DFT results

With r²SCAN, we obtain for cubic Ga₄As₃P in P4̄3m a calculated band gap of 1.28 eV. Experimentally, Ga4As3P (alloy, F-43m) has a band gap of 1.72 eV (film, photoluminescence).
With r²SCAN, we obtain for zincblende ZnSe in F4̄3m a calculated band gap of 1.87 eV. Measurements on it find a band gap of 2.67 eV (cubic, 300 K).
With r²SCAN, we obtain for sphalerite (ZnS) a calculated band gap of 2.70 eV. Measurements on it find a band gap of 3.66 eV (β).
Calculations on rocksalt EuS in Fm3̄m with r²SCAN yield a calculated band gap of 0.00 eV. As measured, it has an optical gap of 1.65 eV (absorption edge).